{"compound": "PdNaKH4", "space_group": "I-4m2, No. 119", "method": "PBE", "mass density [g/cm3]": 2.480, "mean nearest-neighbor separation [Å]": 1.958, "unit-cell edge length a [Å]": 5.645, "c lattice constant [Å]": 7.252, "mean K-site bond distance (CN = 8) [Å]": 2.718}
{"compound": "NiLa2SiSe6", "space_group": "P4/mmm, No. 123", "system": "using the La2NiSiS6 cell parameters", "method": "HSEsol", "calculated energy band gap [eV]": 0.00}
{"compound": "AsTaF8", "space_group": "Cmmm, No. 65", "method": "optB88-vdW", "remark": "doubtful", "direction-averaged hole mass m_h (harmonic mean) [m₀]": 2.827}
{"compound": "TaSrNO2", "space_group": "Ama2, No. 40", "method": "HSE06@PBE", "calculated energy band gap [eV]": 2.43, "experiment": "TaSrNO2 (tetragonal perovskite, I4/mcm): band gap 2.1 eV (powder, diffuse reflectance)"}
{"compound": "PbCsBr2Cl", "space_group": "P4/mmm, No. 123", "system": "+2% biaxial strain in (110), no Poisson relaxation", "method": "LDA", "strain energy [meV/atom]": 5.289, "direction-averaged in-plane stress σ_ip (positive for tension) [GPa]": 1.090}
{"compound": "PtScMgSi", "space_group": "P6_3mc, No. 186", "system": "[1-100] axis strained uniaxially by -4.5%", "method": "PET-MAD-S 1.6 (machine-learned potential)", "volume per atom [Å^3/atom]": 17.2}
{"compound": "Pb5Se2Te3", "space_group": "C2/m", "system": "+1% biaxial strain in the (001) plane, other dimensions held", "method": "GFN1-xTB (tight binding)", "strain energy [meV/atom]": 4.301, "direction-averaged in-plane stress σ_ip (positive for tension) [GPa]": 2.352}
{"compound": "TaNbN2", "space_group": "P3m1", "method": "r2SCAN", "E_form [eV per atom]": -1.31}
{"compound": "AlCo2Ti", "space_group": "P4/mmm, No. 123", "system": "uniaxial strain ∥ [001]: -4.5%, transverse dimensions constant", "method": "r2SCAN", "magnetization M [μB per atom]": 0.26, "experiment": "unstrained AlCo2Ti (L2_1 Heusler, Fm-3m): saturation moment per atom 0.185 μB"}
{"compound": "fcc Pt", "method": "PBEsol", "bulk elastic modulus [GPa]": 290, "experiment": "bulk modulus 278.3 GPa (298 K, isothermal)"}
{"compound": "NiPtFe2", "space_group": "Pmmm, No. 47", "system": "under biaxial strain of +1.6% in the (010) plane", "method": "PBEsol", "magnetization M [μB per atom]": 1.61}
{"compound": "TiPN3", "space_group": "Amm2, No. 38", "method": "PBEsol", "E_form [eV per atom]": -0.95}
{"compound": "GeSi3C3Sn", "space_group": "C2, No. 5", "system": "under biaxial strain of +1.5% in the (001) plane", "method": "PBEsol", "unit-cell edge length a [Å]": 10.79, "cell parameter along the b axis [Å]": 4.861, "c lattice constant [Å]": 9.511, "mass density [g/cm3]": 4.590, "mean nearest-neighbor separation [Å]": 2.000, "shortest Sn–X distance (X in the first shell) [Å]": 2.197}
{"compound": "TaTiSn2O6", "space_group": "Pmm2, No. 25", "method": "r2SCAN", "mean density of states in a window of roughly ±0.2 eV centred on E_F [states/eV per atom]": 0.271}
{"compound": "InSe", "system": "sheet", "method": "HSE06@PBE", "valence band maximum below the vacuum level [eV]": 6.39}
{"compound": "SiO2", "space_group": "P6_322, No. 182", "system": "at p = 6 GPa", "method": "MACE-MPA-0 (machine-learned potential)", "remark": "without LO-TO splitting", "ω_max(Γ) [cm-1]": 1283, "experiment": "SiO2 (rutile (stishovite), P42/mnm) at ambient pressure: highest zone-centre phonon 967 cm⁻¹ (Raman scattering)"}
{"compound": "K2GeF6", "space_group": "P-3m1", "system": "-1% uniaxial strain along [0001]", "method": "PBEsol", "unit-cell edge length a [Å]": 5.639, "c lattice constant [Å]": 4.597, "mass density [g/cm3]": 3.474, "mean nearest-neighbor separation [Å]": 2.043, "shortest F–X distance (X in the first shell) [Å]": 1.820, "maximum distance from F to its first-shell neighbors [Å]": 1.820, "experiment": "unstrained K2GeF6 (P-3m1): a = 5.62, c = 4.65 Å (Debye-Scherrer X-ray powder diffraction), density 3.32 g/cm³"}
{"compound": "Cu5Ag2Mn3", "space_group": "P4/mmm, No. 123", "method": "LDA", "magnetization M [μB per atom]": 1.07}
{"compound": "Zr2NTe", "space_group": "Pmm2, No. 25", "system": "under biaxial strain of +1.5% in the (100) plane", "method": "r2SCAN", "mean density of states in a window of roughly ±0.2 eV centred on E_F [states/eV per atom]": 0.553}
{"compound": "Sn2CuAg5", "space_group": "Pmm2, No. 25", "system": "[100] axis strained uniaxially by +0.75%", "method": "PBEsol", "volume per atom [Å^3/atom]": 17.5}
{"compound": "ScRuB", "space_group": "P-62m", "method": "PET-MAD-S 1.6 (machine-learned potential)", "volume per atom [Å^3/atom]": 13.0}
{"compound": "CuSr2Cl4I2", "space_group": "I4/mmm, No. 139", "system": "at p = 1.5 GPa", "method": "r2SCAN", "mean nearest-neighbor separation [Å]": 2.576}
{"compound": "Fe2SrP4O14", "space_group": "P-1, No. 2", "system": "under biaxial strain of +1.5% in the (001) plane", "method": "PBEsol", "remark": "not the ground state", "magnetization M [μB per atom]": 0.48}
{"compound": "ReNbSe2Te2", "space_group": "P2/m, No. 10", "method": "rev-vdW-DF2", "mean density of states in a window of roughly ±0.2 eV centred on E_F [states/eV per atom]": 0.433}
{"compound": "MoO3", "space_group": "Pna2_1, No. 33", "system": "sheared by +2.25% between the [001] and [010] axes", "method": "PBE", "calculated smallest valence-to-conduction band gap at the same k-point [eV]": 1.631, "experiment": "MoO3 (orthorhombic alpha-MoO3, Pnma): smallest direct gap 3.2 eV (nanostructure, diffuse reflectance spectroscopy)"}
{"compound": "VTaC2", "space_group": "P-6m2, No. 187", "system": "uniaxial strain ∥ [0001]: +2%, transverse dimensions constant", "method": "PBE", "mean nearest-neighbor separation [Å]": 2.153, "shortest Ta–X distance (X in the first shell) [Å]": 2.232, "maximum distance from Ta to its first-shell neighbors [Å]": 2.232}
{"compound": "orthorhombic MgSiO3 perovskite", "system": "[100] axis strained uniaxially by +0.75%", "method": "PBEsol", "unit-cell edge length a [Å]": 4.981, "cell parameter along the b axis [Å]": 6.903, "c lattice constant [Å]": 4.782, "mass density [g/cm3]": 4.055, "mean nearest-neighbor separation [Å]": 1.844, "shortest Si–X distance (X in the first shell) [Å]": 1.798, "experiment": "MgSiO3 (orthorhombic distorted perovskite, Pnma): a = 4.776, b = 4.928, c = 6.897 Å (single crystal, 300 K, single-crystal XRD in DAC, on the paper's own axes); unstrained MgSiO3 (perovskite, Pnma): density 4.1 g/cm³ (298 K, magnesium end-member)"}
{"compound": "MoWP2I2", "space_group": "P-6m2, No. 187", "method": "r2SCAN", "remark": "doubtful: it includes the strain energy of another functional's geometry", "E_form [eV per atom]": 0.33}
{"compound": "PtSnS4", "space_group": "P2/m, No. 10", "method": "PBE", "direction-averaged hole mass m_h (harmonic mean) [m₀]": 0.535}
{"compound": "NbC", "space_group": "P63/mmc", "method": "PBE", "volume per atom [Å^3/atom]": 13.2, "experiment": "NbC (Fm-3m): volume 11.16 Å³/atom (diffraction)"}
{"compound": "GeSi5", "space_group": "P3m1, No. 156", "system": "at p = 2 GPa", "method": "GFN1-xTB (tight binding)", "remark": "without LO-TO splitting", "ω_max(Γ) [cm-1]": 464}
{"compound": "AlInO3", "space_group": "R32, No. 155", "system": "-2.25% biaxial strain in (11-20), no Poisson relaxation", "method": "PBE+D3(BJ)", "electron band mass [m₀]": 0.27}